Calculated properties

When CuBiSCl2 (Cmcm) is measured, the volume is 21.81 Å³/atom (diffraction). PET-MAD-S 1.6 (machine-learned potential) gives CuBiSCl2 [#63] a volume of 21.8 Å^3/atom.
r2SCAN gives the (110) surface of NiSiAs [F-43m] (5.9 Å film) an electron work function of 4.97 eV.
PBEsol gives Zn substituting for Al (4-fold site) in a sheet of CuAl2S4 (1 in 8) an energy of substitution of -0.26 eV.
HSE06 predicts that an InAlAsSb(11-20) slab [#156] (10.8 Å film) has an electron affinity χ of 3.78 eV.